tetragonal Au$_{6}$MgY$_{2}$ in I4/mmm by r2SCAN => volume per atom 19.9 Å³/atom
orthorhombic GaCd$_{2}$AgS$_{4}$ in Pmn2$_{1}$ by HSE06+D3 => volume per atom 22.7 Å³/atom; vs observed: volume = 23.30 Å³/atom (293 K, diffraction)